Crystal, Symmetry, Method, Result, experiment
CsLiOs2O8, #12, r2SCAN, avg. Bader vol. (Cs) 35.7 Å3; avg. Bader vol. (Li) 3.1 Å3; avg. Bader vol. (Os) 13.7 Å3; avg. Bader vol. (O) 17.5 Å3, -
LiSr2PtN2, #47, r2SCAN, cell volume per atom 19 Å3/atom, -
InSbSe, #8, r2SCAN+rVV10, conduction-band mass along the layers 0.30 mₑ; density-of-states mass of conduction electrons 0.27 mₑ; effective density of states in the conduction band at 300 K 3.5e+18 cm⁻³; spacing of the two lowest CBs 1.13 eV; hole effective mass mp* 0.64 mₑ; effective hole mass in the layer plane 1.1 mₑ, -
Sc4CoNi3, P4/mmm, r2SCAN, Sc 3d PDOS per atom integrated over occupied states 2.0; normalized first moment of the occupied Sc 3d projected density of states about EF -2.12 eV; Co 3d PDOS per atom integrated over occupied states 7.9; normalized first moment of the occupied Co 3d projected density of states about EF -1.97 eV; Ni 3d PDOS per atom integrated over occupied states 8.9; normalized first moment of the occupied Ni 3d projected density of states about EF -2.14 eV, -
Mn4Fe3Al, #71, r2SCAN, logarithmic derivative of the magnetic moment with respect to volume 0.87; B 111 GPa, -
KHg2Np3Cl12, #12, r2SCAN+U, cell volume per atom 46 Å3/atom, -
SrBi2Cu2O4Te2, #139, r2SCAN+rVV10, spectral position of the reflectivity minimum 610 nm; R_min at the reflectivity dip 8 %, -
Zr3Sb, #82, r2SCAN, dNN(Zr–Sb) 2.90 Å, -
Sr2Ni3Sn5, #72, r2SCAN, electronic density of states at the Fermi level N(EF) 0.42 per eV per atom, -
Hf2Fe2RhIrAl2, P-4m2, r2SCAN, rigidity modulus 124 GPa; tensile modulus 311 GPa; Poisson's ratio σ 0.25; ρ_calc 11.8 g/cm^3; B 207 GPa; elastic anisotropy (universal index) 0.00, -
Sc3Zr3NiTe2, #189, r2SCAN, rigidity modulus 47.8 GPa; tensile modulus 122 GPa; Poisson's ratio σ 0.28; ρ_calc 6.16 g/cm^3; B 89.1 GPa; elastic anisotropy (universal index) 0.42, -
Y3RhPt2GaSn2, #38, r2SCAN, cell volume per atom 21 Å3/atom, -
RhIr3, #65, r2SCAN, PDOS(EF) of rhodium 4d orbitals per eV per atom of Rh 1.00; PDOS(EF) of iridium 5d orbitals per eV per atom of Ir 0.89, -
Rb2NaNp3S8, #7, r2SCAN+rVV10, Rb 4p PDOS per atom integrated over occupied states 6.0; mean energy of the filled rubidium 4p states measured from the valence band edge -10.43 eV; Np 6d PDOS per atom integrated over occupied states 2.4; Np 5f PDOS per atom integrated over occupied states 3.9; mean energy of the filled neptunium 5f states measured from the valence band edge -0.89 eV; S 3p PDOS per atom integrated over occupied states 4.6, -
LiCuP2O6, #15, r2SCAN shifted to the HSE06 gap, photon energy hν at the 1 per micron onset of direct absorption 4.83 eV; theoretical absorption edge offset above Eg 0.75 eV; photon energy hν at the 10 per micron onset of direct absorption 7.09 eV; direct absorption coefficient at 589 nm 0.00 per μm; η_max of an ideal 0.5 μm thick solar cell (direct transitions only) 0.0 %, -
AgSb3S5, #12, r2SCAN shifted to the HSE06 gap, "refractive index (589 nm, 3° from c) 4.16; refractive index nb at 589 nm 5.05; index of refraction at 589 nm approximately perpendicular to the bc-plane 4.93", -
CuMnSb2Se5, #36, r2SCAN+rVV10, PDOS(EF) of copper 3d orbitals per eV per atom of Cu 0.51; PDOS(EF) of manganese 3d orbitals per eV per atom of Mn 0.33; PDOS(EF) of antimony 5s orbitals per eV per atom of Sb 0.014; PDOS(EF) of antimony 5p orbitals per eV per atom of Sb 0.049; PDOS(EF) of selenium 4p orbitals per eV per atom of Se 0.38, -
Pr3ReO8, #14, r2SCAN, cell volume per atom 14 Å3/atom, volume 13.35 Å³/atom (diffraction)
Ca3Ga2Cl8, #12, HSE06, theoretical direct band gap 5.04 eV; theoretical energy gap including spin-orbit interaction 4.96 eV, -
Pr3MnBi5, #193, r2SCAN+rVV10, R at λ = 450 nm 51 %; R at λ = 550 nm 53 %; R at λ = 633 nm 53 %; R at λ = 650 nm 53 %, -
NbVS5, #11, r2SCAN+rVV10, μ0M 0.13 T; spin polarisation P(EF) 65 %, -
C17H13F4NOS, #2, r2SCAN+rVV10, distance to the convex hull 238 meV atom⁻¹; cohesive energy 5.08 eV per atom; ρ_calc 1.67 g/cm^3, -
Sr2HgOsO6, R3, r2SCAN, avg. Bader vol. (Sr) 17.6 Å3; avg. Bader vol. (Hg) 24.8 Å3; avg. Bader vol. (Os) 10.3 Å3; avg. Bader vol. (O) 15.7 Å3, -
VCrFeAl, F-43m, r2SCAN, mean Bader effective charge QB of V 0.74 e; mean Bader effective charge QB of Cr -0.35 e; mean Bader effective charge QB of Fe -1.62 e; mean Bader effective charge QB of Al 1.24 e, -